Calculated properties

BiMgZnO₄ in Imma, orthorhombic by r2SCAN => average volume per atom 12.7 Å3/atom
CaPd₅P₂ in Immm, orthorhombic by r2SCAN => average volume per atom 16.4 Å3/atom
Pd₆BiSb in P4/mmm, tetragonal by r2SCAN => average volume per atom 16.8 Å3/atom
ScTiAu₆ in Pmm2, orthorhombic by r2SCAN => average volume per atom 17.4 Å3/atom
Sn₄PTe₂Se in P2/m, monoclinic by r2SCAN+rVV10 => average volume per atom 27.4 Å3/atom
CuAuS4 in P2/c by r2SCAN => average volume per atom 19.1 Å3/atom
Np₂OBr₈ in Immm, orthorhombic by r2SCAN+rVV10 => average volume per atom 36.1 Å3/atom
TiPd6Al in P4/mmm by r2SCAN => average volume per atom 14.6 Å3/atom
Zr₆RuAl₂ in P-62m, hexagonal by r2SCAN => average volume per atom 20.6 Å3/atom
La2Ni2GeSi in P4mm by r2SCAN => average volume per atom 20.6 Å3/atom
NpBr₆Cl in C2/m, monoclinic by r2SCAN+rVV10 => average volume per atom 38.2 Å3/atom
stannic sulfate in P2₁/c, monoclinic by r2SCAN => average volume per atom 13.2 Å3/atom
NpIr3B2 in P6/mmm by r2SCAN => average volume per atom 13.5 Å3/atom
V₃Rh₃Pd₂ in Immm, orthorhombic by r2SCAN => average volume per atom 13.8 Å3/atom
CsGdP₄O₁₂ in P2₁/c, monoclinic by r2SCAN => average volume per atom 13.9 Å3/atom [experiment: volume = 13.74 Å³/atom (292 K, diffraction)]
TlFe2I8 in C2/m by r2SCAN+U+rVV10 => average volume per atom 40.6 Å3/atom